Simulation summary

Ba-Pt compound BaPt (Pm-3m); r2SCAN; volume: 28.1 Å³ per atom [experiment: BaPt (P63/mmc): volume 30.01 Å³/atom (293 K, diffraction)]
La-Nb-Mo compound LaNb3Mo (P4/nmm), no spin; PBE; volume: 20.9 Å³ per atom
tantalum tungsten silicide (TaWSi4) (F222); r2SCAN; volume: 13.9 Å³ per atom
ZnGa2I4 (P21); r²SCAN+rVV10; volume: 35.1 Å³ per atom
ClCs3I2 (P-3m1); r²SCAN+rVV10; volume: 43.0 Å³ per atom
protactinium iridium boride (PaIr3B2) (P4/mmm); r2SCAN; volume: 15.1 Å³ per atom
BK3N2 (P21/c); r2SCAN; volume: 19.4 Å³ per atom
Pd5TlAs (P4/mmm); r²SCAN+rVV10; volume: 16.3 Å³ per atom
zinc aluminum rhodium oxide (ZnAl2Rh2O7) (R3m); r2SCAN; volume: 10.2 Å³ per atom
BrEu2O4Y (R-3m); r2SCAN; volume: 17.2 Å³ per atom
sodium dysprosium chloride (NaDyCl4) (P2/c); r²SCAN+rVV10; volume: 26.6 Å³ per atom
Ti-Nb-Al-Sn compound Ti6Nb4Al3Sn3 (P-62m); r2SCAN; volume: 18.5 Å³ per atom
La2Ru2Rh (Cmce); r²SCAN+rVV10; volume: 21.6 Å³ per atom
Cd7CuO32Rh15Ti (R3m); r2SCAN; volume: 12.0 Å³ per atom
Tl-Bi compound TlBi (Pm-3m); r2SCAN; volume: 30.8 Å³ per atom
F5I (Cm); vdW-DF-cx; volume: 17.5 Å³ per atom [experiment: F5I (C2/c): volume 15.91 Å³/atom (diffraction)]
manganese iron cobalt germanide (MnFeCo4Ge2) (P4/mmm); r2SCAN; volume: 11.5 Å³ per atom
Li3HoCl6 (P321); r²SCAN+rVV10; volume: 20.9 Å³ per atom
magnesium scandium aluminum oxide (Mg2ScAlO5) (P63/mmc); r2SCAN; volume: 11.0 Å³ per atom
lithium platinum silicide (Li2PtSi3) (R-3m); r2SCAN; volume: 14.7 Å³ per atom
Ni3Sb2Se2 (C2/m); r2SCAN; volume: 17.9 Å³ per atom
lead lutetium niobium oxide (Pb2LuNbO6) (R3); r2SCAN; volume: 14.4 Å³ per atom
indium protactinium oxide (InPaO4) (P4/mmm); r2SCAN; volume: 12.4 Å³ per atom
La-Zn-Ga compound LaZnGa (P63mc); r2SCAN; volume: 23.1 Å³ per atom
BO3Tl (Pnma); r²SCAN+rVV10; volume: 10.7 Å³ per atom
terbium erbium hydride (TbErH4) (P4/mmm); r2SCAN; volume: 11.4 Å³ per atom
Cs2CaCl4 (I4/mmm); r2SCAN; volume: 35.8 Å³ per atom
Li3(SO4)I (P63mc); r2SCAN; volume: 14.4 Å³ per atom
Cs6LaSc(AsO4)4 (P2/c); r2SCAN; volume: 19.1 Å³ per atom
AlCOSc (R-3m); r²SCAN+rVV10; volume: 11.7 Å³ per atom [experiment: volume 11.55 Å³/atom (293 K, diffraction)]
La-Ir-Zn compound LaIrZn (Pnma); r2SCAN; volume: 20.7 Å³ per atom
iron nitride (FeN) (F-43m); r2SCAN; volume: 10.9 Å³ per atom [experiment: volume 9.99 Å³/atom (diffraction)]